DFT results

According to r²SCAN, a (015)-oriented TiW$_2$B$_4$ surface (Pmma) has a WF of 4.7 eV. According to r²SCAN, a (01$\bar{1}$5)-oriented ZrFe$_3$ surface (R$\bar{3}$m) has a surface formation energy of 2.4 J m-2. According to HSE06, RuSnBi12Y2O24 (R-3, rhombohedral) has a theoretical band gap of 2.1 eV. At the r²SCAN level, CaYSiBO$_6$ (Cm) shows a mass per unit volume of 3.63 g cm⁻³, an energy above the convex hull of competing phases of 41 meV atom⁻¹ and an E$_{coh}$ per atom of 6.70 eV/atom. At the r²SCAN level, Hf$_2$TiWC$_4$ (P2/m) shows a magnetic moment per atom of 0.0 μ_B/atom. At the r²SCAN level, Zr2TaRe3 (R-3m) shows a heat of formation of -0.4 eV/atom. According to HSE06 with spin-orbit coupling, ordered Ga$_{0.2}$Al$_{0.8}$P (Cmc2$_1$) has a theoretical band gap of 2.5 eV. At the r2SCAN+rVV10 level, AuZn$_4$ (I4/m) shows an equilibrium crystal shape (ECS) elongation of 1, an ECS flatness of 1.01, a weighted surface energy of the Wulff shape of 0.86 J m-2, a formation energy of a 5 nm nanoparticle of 0.001 eV/atom and a sphericity Ψ of the equilibrium particle shape of 0.88. According to GGA-PBEsol, a (301)-oriented Y$_{10}$Ga$_2$TeS$_7$ surface (Pm) has a surface formation energy of 0.7 J m-2. At the HSEsol level, Sr$_2$InGaO$_5$ (Ima2) shows a theoretical band gap of 3.1 eV. According to r²SCAN, TlCu$_3$Al$_4$O$_{12}$ (Im$\bar{3}$) has a mass per unit volume of 6.39 g cm⁻³, an energy above the convex hull of competing phases of 43 meV atom⁻¹ and an E$_{coh}$ per atom of 5.06 eV/atom. According to QSGW, La$_4$O$_4$Se$_3$ (Amm2) has a minimum direct band gap (QSGW) of 3.24 eV. Experimentally, it has a band gap of 1.89 eV (diffuse reflectance). At the r²SCAN level, W$_2$NiOsB$_2$ (Pmn2$_1$) shows a mass per unit volume of 15.92 g cm⁻³, an energy above the convex hull of competing phases of 166 meV atom⁻¹, an E$_{coh}$ per atom of 7.06 eV/atom and a DOS at the Fermi level of 0.48 per eV per atom. At the HSE06 level, RbKLi$_2$O$_2$ (Pcca) shows a theoretical E$_g$ (direct) of 4.16 eV. According to BEEF-vdW, on RPBE's structures, a (001)-oriented PbLa$_2$Sb$_2$Te$_3$ surface (P4/nmm) (slab: large) has an energy of adsorption E$_{ad}$ of oxygen at the BEEF-vdW level of 0.45 eV. According to r²SCAN, La$_6$NbO$_{12}$ (R$\bar{3}$) has a highest magnetic moment on any atom of 0.15 Bohr magnetons, a J$_s$ of 0.04 T, a magnitude of the spin polarization at the Fermi level of 100 % and an energy gain of the FM state over the most stable alternative spin configuration of 11 meV per magnetic atom. At the r²SCAN level, SmAu2Si2 (#139) shows a bulk elastic modulus of 125 GPa. According to HSE06, V2O5 (C2) has a theoretical E$_g$ (direct) of 2.80 eV, a mass per unit volume of 2.44 g cm⁻³ and an energy above the convex hull of competing phases of -39 meV atom⁻¹. Measurements on V2O5 (Pmmn) find a smallest direct gap of 2.3 eV (powder, diffuse reflectance) and a density of 3.357 g/cm³. At the r²SCAN level, CoPt$_2$Zn (P4/mmm) shows a highest magnetic moment on any atom of 2.18 Bohr magnetons, a J$_s$ of 0.00 T, a magnitude of the spin polarization at the Fermi level of 0.00 % and an energy gain of the FM state over the most stable alternative spin configuration of -105.2 meV per magnetic atom. According to r2SCAN+rVV10, CsCl-type CsI has a heat of formation of -1.8 eV/atom. When it is measured, the formation enthalpy is -337 kJ/mol (298 K). According to r²SCAN, La$_3$InO$_6$ (Ia$\bar{3}$) has a volume per atom of 17 Å³ per atom. At the r²SCAN level, NaSr$_{15}$Ir$_8$Ta$_8$O$_{48}$ (P1) shows a mass per unit volume of 8.41 g cm⁻³, an energy above the convex hull of competing phases of 12 meV atom⁻¹, an E$_{coh}$ per atom of 6.20 eV/atom and a DOS at the Fermi level of 0.24 per eV per atom. According to r²SCAN, NiCu$_2$Be$_2$Ga (I4/mmm) has a volume per atom of 11 Å³ per atom. According to r2SCAN+rVV10, MgIn$_2$SnN$_4$ (I$\bar{4}$) has a mass per unit volume of 6.08 g cm⁻³, an energy above the convex hull of competing phases of 18 meV atom⁻¹ and an E$_{coh}$ per atom of 4.04 eV/atom.